* LaPdGa2Ge (Imm2): vdW-DF-C09 mean density of states in a window of roughly ±0.4 eV centred on EF 0.277 states/eV per atom
* tetragonal MnFeNi4GaSi (P4mm), 2/2 superlattice: PBEsol net spin moment 0.87 μB/atom
* tetragonal CuAgCd10 (P4/mmm), 1/1 superlattice: PBEsol volume per atom 19.3 Å³ per atom
* tetragonal Nb2Cu (I4/mcm): SevenNet-l3i5 (machine-learned potential) formation enthalpy 0.07 eV per atom
* tetragonal MoWFe2Pt4 (P4/mmm), 1/1 superlattice: EAM (force field) volume per atom 14.5 Å³ per atom
* NbTaAl (P63/mmc): r2SCAN formation enthalpy -0.22 eV per atom
* fcc Ni: PBEsol volume per atom 10.4 Å³ per atom [measured: volume = 10.94 Å³/atom (293 K, diffraction)]
* tetragonal MgCoPtIn (P4/mmm), 2/2 superlattice: MACE-MPA-0 (machine-learned potential) formation enthalpy -0.28 eV per atom
* monoclinic NaLiTi2S4 (P2/m), 1/1 superlattice: HSE06 volume per atom 16.9 Å³ per atom
* orthorhombic BaCaMg4Sb4 (Cmmm), 1/1 superlattice: LDA (remark: doubtful: it includes the strain energy of another functional's geometry) formation enthalpy -0.68 eV per atom
* hexagonal ScInTe2 (P-6m2), 2/2 superlattice: optPBE-vdW formation enthalpy -0.84 eV per atom
* hexagonal MnS2 (P63/mmc): HSE06+D3(BJ) largest single-site spin moment (m_max) 3.308 Bohr magnetons [measured: MnS2 (pyrite, Pa-3): ordered moment = 5 μB (for Mn)]